Computed values

LiReO<sub>4</sub> (#186) | r²SCAN | density ρ: 2.84 g cm⁻³ | energy above the convex hull of competing phases: 20 meV per atom | atomisation energy per atom: 5.39 eV/atom [experiment: LiReO4 (phase not stated): density = 4.61 g/cm³]
ordered K<sub>0.5</sub>Li<sub>0.5</sub>FeO<sub>2</sub> (#182) | r²SCAN | volume per atom: 15 A^3/atom
Cs2P4O11 (P1) | r²SCAN | computed minimum direct energy gap: 5.81 eV
LaRh<sub>2</sub>Pt<sub>3</sub> (#191) | r²SCAN | volume per atom: 18 A^3/atom
Cd13Sb10 (P-1) | r2SCAN+rVV10 | net spin moment: 0.0 μ_B/atom
MoO<sub>2</sub>F<sub>2</sub> (#146) | r2SCAN+rVV10 | formation energy: -2.4 eV/atom [experiment: MoO2F2 (phase not stated): formation enthalpy = -1200 kJ/mol, or -2.487 eV/atom (298 K)]
Ca(ClO4)2 (Fddd), compare: mixture | RPBE | volume V from the Hammer–Hansen–Nørskov functional (RPBE): 17.49 A^3/atom | RPBE formation energy: -0.345 eV/atom [experiment: Ca(ClO4)2 (Pbca): formation enthalpy = -747.8 kJ/mol (298 K); Ca(ClO4)2 (Pbca): volume = 13.46 Å³/atom (295 K, diffraction)]
CsVO<sub>2</sub>Se (#36) | GGA-PBE | formation energy: -1.8 eV/atom
LiMnPdF6 (P42nm) | r²SCAN | formation energy: -2.4 eV/atom
Si (#122) | r²SCAN | net spin moment: 0.0 μ_B/atom
Th<sub>4</sub>OsAs<sub>3</sub> (#129) | r²SCAN | volume per atom: 27 A^3/atom
BeF<sub>2</sub> (#217) | r2SCAN+rVV10 | density ρ: 1.70 g cm⁻³ | energy above the convex hull of competing phases: 31 meV per atom | atomisation energy per atom: 5.38 eV/atom [experiment: BeF2 (amorphous): density = 1.986 g/cm³ (298 K); BeF2 (phase not stated): cohesive energy = 5.187 eV per atom]
NpOsGa (#74) | GGA-PBE | density ρ: 15.49 g cm⁻³ | energy above the convex hull of competing phases: 35 meV per atom | atomisation energy per atom: 5.50 eV/atom | total density of states (TDOS) at E<sub>F</sub>: 1.86 per eV per atom
Cu(NH<sub>3</sub>)<sub>2</sub>Br (#15) | r2SCAN+rVV10 | density ρ: 2.71 g cm⁻³ | energy above the convex hull of competing phases: 21 meV per atom | atomisation energy per atom: 3.36 eV/atom
LiCdSb (F-43m) | r2SCAN+rVV10 | shear modulus: 18 GPa | E: 49 GPa
NaAcHg<sub>2</sub> (#225), NM calculation | r²SCAN | volume per atom: 29 A^3/atom
Sc<sub>2</sub>NiSi<sub>2</sub> (#71) | r²SCAN | incompressibility: 123 GPa
CsTi2OTe2 (P4/mmm) | PBEsol+DMFT at 600 K with a fixed double counting | relative DMFT spectral weight of the magnetic ions at the poorer gap edge (taken as 0 for no gap or a gap set by a wide band): 0.0 %
GeI<sub>3</sub> (#148) | HSE | computed minimum direct energy gap: 0.54 eV
Li3BeO(PO4) (Pna21) | r²SCAN | formation energy: -2.6 eV/atom
InRe<sub>3</sub>Se<sub>4</sub>Br<sub>2</sub> (#12) | HSE | computed band-gap energy: 2.0 eV
FeRhSn (#216) | GGA-PBE | maximum on-site magnetic moment: 2.96 μB | saturation magnetization: 0.63 T | abs((N_↑ − N_↓)/(N_↑ + N_↓)) at E<sub>F</sub>: 100 % | energy change from FM to the most stable non-FM ordering: 152 meV per magnetic atom
vacancy-ordered double perovskite Cs<sub>2</sub>HfBr<sub>6</sub> | GGA-PBE | formation energy: -1.7 eV/atom [experiment: formation enthalpy = -1793 kJ/mol, or -2.065 eV/atom (298 K)]
YFeN<sub>2</sub> (#122) | r2SCAN+rVV10 | volume per atom: 13 A^3/atom